## galena (lead sulfide), (110) face, film 10.6 angstroms in thickness
HSE06 results
computed energy band gap: 0.49 eV
experimental value: bulk PbS (Fm-3m): band gap = 0.4 eV (bulk)

## wurtzite CdTe (P63mc), (10-10) surface, 4.0 Å film
PBEsol results
computed energy band gap: 1.77 eV
experimental value: CdTe (wurtzite, P63mc): band gap = 1.53 eV (nanostructure, micro-photoluminescence)